First-principles data

At the r2SCAN+rVV10 level, RbInOSe (Pmc2₁, no. 26) shows a V/N of 28 Å³ per atom.

According to r2SCAN+rVV10, K₄La₃ScS₈ (R3̄m, no. 166) has a V/N of 27 Å³ per atom.

According to DFT (r2SCAN), Nd₂SiO₄Se (Pbcm, no. 57) has a V/N of 15 Å³ per atom.

According to DFT (r2SCAN), rruffite (Ca₂Cu(AsO₄)₂·2H₂O) has a V/N of 11 Å³ per atom.

At the DFT (r2SCAN) level, CoRhIr₂ (I4/mmm, no. 139) shows a V/N of 13 Å³ per atom.

At the r2SCAN+rVV10 level, RbGe₂Cl₅ (Cmcm, no. 63) shows a V/N of 27 Å³ per atom.

At the DFT (r2SCAN) level, La₂Pd₃Ge₂ (C2/m, no. 12) shows a V/N of 21 Å³ per atom.

At the DFT (r2SCAN) level, SmCuCd (P-62m) shows a V/N of 21 Å³ per atom.

According to DFT (r2SCAN), Bi₃O₄F (C2, no. 5) has a V/N of 18 Å³ per atom.

At the DFT (r2SCAN) level, LaY5Sc2 (Pbam) shows a V/N of 32 Å³ per atom.

According to DFT (r2SCAN), Sr₂Pd₄GeSb₃ (P4̄m2, no. 115) has a V/N of 23 Å³ per atom.

According to DFT (r2SCAN), L12 Cu₃Zn has a V/N of 12 Å³ per atom.

According to r2SCAN+rVV10, C8H7NO6 (P21/m) has a V/N of 9 Å³ per atom. Measurements on C8H7NO6 (P21/m) find a volume of 9.98 Å³/atom (293 K, diffraction).

At the DFT (r2SCAN) level, Nb₂B (I4/mcm, no. 140) shows a V/N of 14 Å³ per atom.

At the r2SCAN+rVV10 level, AuGaCl₅ (C2/c, no. 15) shows a V/N of 26 Å³ per atom.

At the r2SCAN+U level, Cu₂SnF₈ (C2/m, no. 12) shows a V/N of 12 Å³ per atom.